1. Ta<sub>2</sub>Ge<sub>3</sub> in C2/m: PET-OMat-S (machine-learned potential) average volume per atom 16.8 Å3/atom
2. MnFe<sub>3</sub>Ni<sub>12</sub> in P4/mmm, uniaxial strain ε = +1% along [110]: MEAM (force field) average volume per atom 11.3 Å3/atom
3. antifluorite Mg2Ge in Fm-3m: vdW-DF-cx average volume per atom 22.2 Å3/atom
4. Ti<sub>3</sub>Au in P4/mmm: EAM (force field) (remark: doubtful: it relaxed to a cell whose proportions differ from the given one's by over 8%) average volume per atom 18.0 Å3/atom [experimental value: Ti3Au (Pm-3m): volume 17.83 Å³/atom (diffraction)]
5. NiGeF<sub>4</sub> in C2/c, at p = 3 GPa: DFT-PBEsol average volume per atom 12.0 Å3/atom
6. Hf<sub>6</sub>CN<sub>2</sub> in P-31m, -1.5% (10-10) biaxial strain: hybrid DFT (HSE06) average volume per atom 15.5 Å3/atom
7. Al<sub>3</sub>Ga<sub>4</sub>N<sub>4</sub>P<sub>3</sub> in Imm2, uniaxial strain ε = +3% along [010]: r²SCAN+rVV10 average volume per atom 14.7 Å3/atom
8. MoSi<sub>3</sub>C<sub>4</sub> in Pmm2, Pm atomic arrangement: MACE-MPA-0 (machine-learned potential) average volume per atom 11.1 Å3/atom
9. NaNCO in R3m: DFT (LDA) average volume per atom 12.9 Å3/atom [experimental value: volume 13.93 Å³/atom (diffraction)]
10. Hg<sub>2</sub>SiTe<sub>4</sub> in I-42m: vdW-DF2 average volume per atom 36.9 Å3/atom
11. NbAu5 in Cmmm, -1% biaxial strain in the (001) plane: DFT (r2SCAN) average volume per atom 17.6 Å3/atom
12. CuInSn<sub>2</sub>O<sub>6</sub> in R3, uniaxial strain ε = +1% along [11-20]: vdW-DF-cx average volume per atom 12.7 Å3/atom